Simulation summary

Formula; Symmetry; Case; Theory; Remark; Result; measured
sulphur; P3₁21, No. 152; ε_biax = +2.4% in the (11-20) plane, all other strains zero; PBE+D4; -; lowest ω_opt(Γ) (< 0 if imaginary) 131.9 1/cm; -
AgCuAl₂; Cm, No. 8; -; SevenNet-0 (machine-learned potential); -; lowest ω_opt(Γ) (< 0 if imaginary) 89.93 1/cm; -
tantalum diselenide; -; sheet; DFT (r2SCAN); -; lowest ω_opt(Γ) (< 0 if imaginary) 135.2 1/cm; -
CuAu-type copper indium diselenide; -; -; DFT (PBEsol); -; lowest ω_opt(Γ) (< 0 if imaginary) 50.49 1/cm; -
ordered Hf₀.₅Ti₀.₅Se₂; P2₁/m, No. 11; -; MACE-MPA-0 (machine-learned potential); -; lowest ω_opt(Γ) (< 0 if imaginary) 53.88 1/cm; -
rutile germania; P4₂/mnm, No. 136; at 5 GPa; DFT (PBEsol); -; "lowest ω_opt(Γ) (< 0 if imaginary) 142.3 1/cm; ⟨ε∞⟩ 4.300; directionally averaged long-wavelength refractive index 2.074"; "GeO2 (P42/mnm) at ambient pressure: electronic permittivity = 4.4 (along c); GeO2 (tetragonal, rutile, P42/mnm) at ambient pressure: refractive index = 2.05"
cubic perovskite SrNbO3; Pm-3m; -; PET-OMAD-S (machine-learned potential); -; lowest ω_opt(Γ) (< 0 if imaginary) 77.77 1/cm; -
Nd₂HgSnO₆; P4/mmm, No. 123; -; MACE-MPA-0 (machine-learned potential); -; lowest ω_opt(Γ) (< 0 if imaginary) -256.2 1/cm; -
ordered In₀.₅Ga₀.₅Te; -; sheet; DFT (PBE); -; lowest ω_opt(Γ) (< 0 if imaginary) 37.00 1/cm; -
Cu₂Nb₄O₁₁; C2/m, No. 12; -; DFT (PBEsol); -; lowest ω_opt(Γ) (< 0 if imaginary) -37.74 1/cm; -
Al2SeS; R3m; -; DFT (LDA); -; lowest ω_opt(Γ) (< 0 if imaginary) 74.89 1/cm; -
NbCo₂Al; P4/mmm, No. 123; -; SevenNet-l3i5 (machine-learned potential); -; lowest ω_opt(Γ) (< 0 if imaginary) 119.9 1/cm; -
WGa₂; P6₃/mmc, No. 194; -; MACE-MPA-0 (machine-learned potential); -; lowest ω_opt(Γ) (< 0 if imaginary) -57.54 1/cm; -
ruthenium metal; P6₃/mmc, No. 194; -; vdW-DF-cx; -; lowest ω_opt(Γ) (< 0 if imaginary) 110.2 1/cm; -
TiMoCo₄; R-3m, No. 166; -; MACE-MPA-0 (machine-learned potential); -; lowest ω_opt(Γ) (< 0 if imaginary) 63.11 1/cm; -
rhombohedral BTO; -; -; rigid-ion Morse (force field); doubtful; lowest ω_opt(Γ) (< 0 if imaginary) 191.9 1/cm; -
tetragonal zirconium dioxide; -; -; DFT (PBEsol); -; lowest ω_opt(Γ) (< 0 if imaginary) 117.5 1/cm; -
ordered GaAs₀.₈₇₅P₀.₁₂₅; P3m1, No. 156; -; GFN1-xTB (tight binding); -; lowest ω_opt(Γ) (< 0 if imaginary) 26.25 1/cm; -
Li₂Mg₂CS; P4mm, No. 99; -; DFT (PBEsol); -; lowest ω_opt(Γ) (< 0 if imaginary) -135.7 1/cm; -
CuPt-type In₀.₅Ga₀.₅As; -; ε_biax = -1.5% in the (0001) plane, all other strains zero; PET-OMAD-S (machine-learned potential); -; lowest ω_opt(Γ) (< 0 if imaginary) 39.89 1/cm; -
Sn5C3; P-43m; -; PET-MAD-S 1.6 (machine-learned potential); -; lowest ω_opt(Γ) (< 0 if imaginary) 76.33 1/cm; -
GaBP₂; P-4m2, No. 115; -; PET-OMat-S (machine-learned potential); -; lowest ω_opt(Γ) (< 0 if imaginary) 172.6 1/cm; -
Mg2YCSb; P4/mmm; -; DFT (PBEsol); -; lowest ω_opt(Γ) (< 0 if imaginary) 71.10 1/cm; -
Ge₅Si; Imm2, No. 44; under uniaxial strain of -3% in the [100] direction; PET-MAD-S 1.6 (machine-learned potential); -; lowest ω_opt(Γ) (< 0 if imaginary) 81.06 1/cm; -
Mg₂CdZn₃O₆; Cm, No. 8; -; MACE-MPA-0+D3(BJ) (machine-learned potential); -; lowest ω_opt(Γ) (< 0 if imaginary) 62.12 1/cm; -
FeCoF4; Cmmm; -1.6% uniaxial strain along [010]; SevenNet-0 (machine-learned potential); -; lowest ω_opt(Γ) (< 0 if imaginary) 55.38 1/cm; -
B20 cobalt monosilicide; P2₁3, No. 198; ε_biax = +1% in the (001) plane, all other strains zero; PET-OMAD-S (machine-learned potential); -; lowest ω_opt(Γ) (< 0 if imaginary) 173.1 1/cm; -
TaNb3N4; P3m1; -; PET-OMAD-S (machine-learned potential); -; lowest ω_opt(Γ) (< 0 if imaginary) 93.03 1/cm; -
RuIr; P-6m2, No. 187; -; CHGNet 0.3.0 (machine-learned potential); -; lowest ω_opt(Γ) (< 0 if imaginary) 95.79 1/cm; -
cubic perovskite LN; -; -; LAK; -; lowest ω_opt(Γ) (< 0 if imaginary) -237.7 1/cm; -
1T-platinum ditelluride; -; -; optB88-vdW; doubtful: it relaxed to a cell whose proportions differ from the given one's by over 8%; lowest ω_opt(Γ) (< 0 if imaginary) 108.5 1/cm; -
alpha-cobalt; P6₃/mmc, No. 194; biaxial ε∥ = +1.2%, (0001) plane; SevenNet-0 (machine-learned potential); -; lowest ω_opt(Γ) (< 0 if imaginary) 131.1 1/cm; -